Calculated properties

Crystal, Symmetry, Case, Functional, Remark, Result, measured
BaSnZnSb2, Cmc21, -, PBEsol, "doubtful: the k-mesh, or the interpolation on it, may be too coarse", a 4.762 angstrom; cell length b 17.41 angstrom; c 7.247 angstrom, -
zinc-blende AlP, F-43m, +3.6% uniaxial strain along [111], HSE06, -, calculated energy band gap 2.22 eV, "unstrained AlP (F-43m): band gap 2.45 eV (300 K, indirect absorption edge)"
L12 TiPt3, Pm-3m, -1% uniaxial strain along [111], r2SCAN, -, lowest zone-centre optic mode frequency (negative when imaginary) 99.25 cm⁻¹, -
Ba2RuInO6, Fm-3m, +1% biaxial strain in the (111) plane, LDA, not the ground state, largest on-site spin moment 1.835 μB, -